Simulation summary

- AgCsSe [#194]: PET-MAD-S 1.6 (machine-learned potential) atomic volume 32.6 A^3/atom
- AgAsK2 [#63]: DFT (r2SCAN) atomic volume 29.7 A^3/atom [experiment: AgAsK2 (C2221): volume = 29.86 Å³/atom (diffraction)]
- AlCuI4 [#82]: DFT (LDA) atomic volume 33.3 A^3/atom
- CsI4KPd [#47]: TM atomic volume 44.8 A^3/atom
- Au3Si [Pmm2]: hybrid DFT (HSE06) atomic volume 17.5 A^3/atom
- CsFr2I6K3 [#12]: DFT (PBEsol) atomic volume 50.0 A^3/atom
- In [#63]: DFT (LDA) atomic volume 25.2 A^3/atom [experiment: In (I4/mmm): volume = 25.49 Å³/atom (diffraction)]
- MoRu4Y3 [#123]: DFT (LDA) atomic volume 17.3 A^3/atom
- Ga2SSe2 [#8]: r2SCAN+D3(BJ) atomic volume 22.2 A^3/atom
- B2Cr [#194]: DFT (LDA) atomic volume 7.5 A^3/atom [experiment: B2Cr (P6/mmm): volume = 7.82 Å³/atom (diffraction)]
- Br3Fr2I2K3 [#12]: DFT (PBEsol) atomic volume 44.5 A^3/atom
- Ag2BaSe4Si [#121], +1.5% biaxial strain in the (001) plane: DFT (LDA) atomic volume 24.7 A^3/atom
- AlAs3Ga3P [#25]: SevenNet-0 (machine-learned potential) atomic volume 22.9 A^3/atom
- Si2Sn3 [#44]: DFT (PBEsol) atomic volume 28.3 A^3/atom
- Mg2SeTe3Zn2 [#160], -1% uniaxial strain along [11-20]: DFT (PBEsol) atomic volume 28.7 A^3/atom
- Al2GaN4Sc [#156], +1% uniaxial strain along [0001]: DFT (PBEsol) atomic volume 11.7 A^3/atom
- O6Ru2Sr [#162], -1.6% biaxial strain in the (10-10) plane: GAM atomic volume 13.9 A^3/atom
- ScSiTi [#129]: r2SCAN+SOC atomic volume 18.1 A^3/atom
- Be2CdS5Zn2 [#160], +1% biaxial strain in the (11-20) plane: hybrid DFT (HSE06) atomic volume 18.9 A^3/atom
- ZnAsSe [P-3m1]: r2SCAN+D3(BJ) atomic volume 25.2 A^3/atom
- AlBiLaO6Ru [#146], at 12 GPa: DFT (r2SCAN) atomic volume 11.0 A^3/atom
- PbB2SnO6 [R-3]: r2SCAN+rVV10 atomic volume 12.0 A^3/atom
- GeLaPd [#109]: DFT (r2SCAN) atomic volume 23.2 A^3/atom
- C2Mo4PSi [#187]: BEEF-vdW atomic volume 12.8 A^3/atom
- Ge3Pb4Si3 [#44]: MACE-MPA-0 (machine-learned potential) atomic volume 29.1 A^3/atom
- AuBa2Pt [#38]: optB88-vdW atomic volume 31.1 A^3/atom
- Ir2Ni [Immm]: DFT (LDA) atomic volume 12.6 A^3/atom
- K2Pb2Se4Sr [#12]: hybrid DFT (HSE06) atomic volume 34.3 A^3/atom
- GaTa [#63]: PET-OMAD-S (machine-learned potential) atomic volume 16.0 A^3/atom
- L-FMg2N, at 10 GPa: vdW-DF-C09 atomic volume 10.2 A^3/atom [experiment: FMg2N (I41/amd) at ambient pressure: volume = 11.00 Å³/atom (diffraction)]
- scheelite CaO4W: optB88-vdW atomic volume 13.2 A^3/atom [experiment: volume = 13.03 Å³/atom (diffraction)]
- C3Ge4Sn3 [#8]: DFT (LDA) atomic volume 17.0 A^3/atom